{"formula": "InGaO3", "sg": "Cmc21", "xc": "DD-r2SCANH", "calculated band gap [eV]": 4.45, "measured": "InGaO3 (β-Ga2O3 type, C2/m): band gap 3.3 eV (approximate)"}
{"formula": "Ba2Ca2SbTe2Cl", "sg": "I4/mmm", "xc": "r2SCAN+D4", "remark": "doubtful", "conduction-band effective mass [m0]": 0.40}
{"formula": "Kr", "sg": "P63/mmc", "case": "at 2 GPa", "xc": "HSE06+D3", "relative volume variation [%]": -31.70}
{"formula": "Hf2ZrS6", "sg": "Cm", "case": "+1% uniaxial strain along [100]", "xc": "PET-OMAD-S (machine-learned potential)", "total energy per atom referenced to zero strain [meV per atom]": 0.665, "σ (uniaxial, tension positive) [GPa]": 0.999}
{"formula": "Sc3HgGa2", "sg": "P4/mmm", "xc": "r2SCAN+D3(BJ)", "D(E) averaged from about 0.2 eV below to about 0.2 eV above E_F [states/eV per atom]": 0.553}
{"formula": "Sr2MgSe3", "sg": "Immm", "xc": "PET-OMat-S (machine-learned potential)", "average volume per atom [Å3/atom]": 27.9}
{"formula": "CuC2N3", "sg": "Cmcm", "xc": "r2SCAN+D3(BJ)", "remark": "doubtful", "lattice constant a [Å]": 3.372, "measured": "a = 3.563, b = 6.111, c = 15.259 Å (293 K, powder X-ray diffraction, on the paper's own axes)"}
{"formula": "SrPdSi", "sg": "P63/mmc", "xc": "PET-MAD-S 1.6 (machine-learned potential)", "Hill-averaged shear modulus G_H [GPa]": 28.49, "polycrystalline Young's modulus (Hill) [GPa]": 76.09, "elastic stiffness coefficient c11 [GPa]": 136.5, "elastic stiffness coefficient c12 [GPa]": 89.43, "elastic stiffness coefficient c13 [GPa]": 41.93, "elastic stiffness coefficient c33 [GPa]": 100.4}